Calculated properties

evGW0@r2SCAN run on Al3Ga3In2N8 in P3m1, no. 156 finished: calculated smallest direct gap = 2.319 eV
Stillinger-Weber (force field) run on Hg5Se4Te in P3m1, no. 156 finished: volume = 29 Å³/atom
MACE-MPA-0 (machine-learned potential) run on In3Ag8 in C2/m, no. 12 finished: lowest optical phonon at the zone centre (negative if imaginary) = 40.31 cm⁻¹
DFT-PBEsol run on Pt5LiAg2 in I4/mmm finished: formation energy = -0.2 eV/atom
MACE-MPA-0 (machine-learned potential) run on RhFe2Cr in I-4m2, no. 119 finished: shear modulus (Hill average) = 82.91 GPa, Young's modulus (Hill average) = 210.4 GPa, elastic constant C11 = 217.7 GPa, elastic constant C12 = 111.1 GPa, elastic constant C13 = 123.7 GPa, elastic constant C33 = 215.3 GPa
SevenNet-l3i5 (machine-learned potential) run on InSbSTe2 in Imm2, no. 44 finished: volume = 29 Å³/atom
rev-vdW-DF2 run on CSe2 in P4_2/mnm, no. 136, sheared by +2.25% between the [110] and [001] axes finished: electron effective mass = 1.24 m_e
SOGGA run on FeCaSrBaSe6 in P4_2/mmc, no. 131 finished: calculated band gap = 0.0 eV
r2SCAN+D3(BJ) run on As2O3 in R3m, no. 160 finished: volume = 18 Å³/atom [measured: As2O3 (P21/c): volume 16.25 Å³/atom (100 K, diffraction)]
evGW0@r2SCAN run on CdNa4As2 in R-3m, no. 166, biaxially strained by +2.4% in the (0001) plane finished: calculated smallest direct gap = 1.561 eV
DFT (r2SCAN) run on TlMg5Ag4 in P4/mmm, no. 123 finished: reflectance at 589 nm = 80.84 %, refractive index at 589 nm = 1.230, extinction coefficient at 589 nm = 4.551, refractive index at 193 nm = 0.546, extinction coefficient at 193 nm = 1.423
EV93 run on SrH2F4 in Fddd, no. 70, using the CaH2F4 cell parameters finished: electron effective mass = 0.58 m_e